Simulation summary

hexagonal BN by HSE06 hybrid DFT => computed smallest direct gap 4.860 eV [observed: BN (hexagonal (layered), P63/mmc): smallest direct gap 6.42 eV (film, 300 K, photocurrent excitation spectroscopy)]
SiSe₂ [P4₂/mnm] by r2SCAN meta-GGA => density 4.699 g/cm³, mean distance to the nearest neighbour 2.384 Å, lattice constant a 6.117 Å, lattice constant c 3.514 Å, shortest distance from Si to another atom 2.384 Å [observed: SiSe2 (phase not stated): density 3.665 g/cm³]
Tl2SrPbI6 [C2/m], -3% biaxial strain in the (001) plane by PET-MAD-S 1.6 (machine-learned potential) => volume 41.4 Å³ per atom
Ti₂Pt₃Se₁₀ [P3̄m1], -1.2% (0001) biaxial strain by PBE+D3(BJ) => density of states within about 0.4 eV of the Fermi level 0.301 states/eV per atom, energy relative to the unstrained cell 2.949 meV/atom, mean in-plane stress, positive in tension -1.856 GPa
Pt₇Ag [Fm3̄m] by PET-OMat-S (machine-learned potential) (remark: without LO-TO splitting) => highest zone-center phonon frequency 205 cm⁻¹
ordered Sn₀.₅Si₀.₂₅Ge₀.₂₅O₂ [Pm] by DFT-LDA => computed band gap 1.14 eV
rutile GeO2 [P42/mnm], +1% biaxial strain in the (001) plane by DFT (PBEsol) => mean electron effective mass 0.23 electron masses
LiAg₂Pb [Fm3̄m] by DFT (PBE) => density of states within about 0.2 eV of the Fermi level 0.254 states/eV per atom, mean Fermi velocity 9.725 10⁵ m/s
Nb₇Co₆ [R3̄m] by DFT (PBEsol) => density of states within about 0.4 eV of the Fermi level 1.057 states/eV per atom
CoNiSnSi [P4mm], -1% (001) biaxial strain by DFT (PBE) => volume 14.4 Å³ per atom
ordered Hf₀.₅Ti₀.₅NbCN [P3m1], ε_[112̄0] = +1%, uniaxial by r2SCAN meta-GGA => mean transverse strain -0.209 %
HfNbNi2 [P4/mmm], at 6 GPa by DFT (PBE) => volume 14.8 Å³ per atom
IrCo₂NiSi₈ [R3m] by PET-OMat-S (machine-learned potential) => lowest optical phonon at the zone centre (negative if imaginary) 62.91 cm⁻¹
CdI2-type PtSe₂, +2% equibiaxial strain in (0001), other strain components zero by vdW-DF-cx => density of states within about 0.2 eV of the Fermi level 0.233 states/eV per atom, energy relative to the unstrained cell 11.28 meV/atom, mean in-plane stress, positive in tension 4.151 GPa
WTi₂VO₈ [Cmm2] by r2SCAN+rVV10 (remark: doubtful: it includes the strain energy of another functional's geometry) => formation energy -2.94 eV per atom
MoNiAl₂ [Fm3̄m] by r2SCAN meta-GGA => volume 13.5 Å³ per atom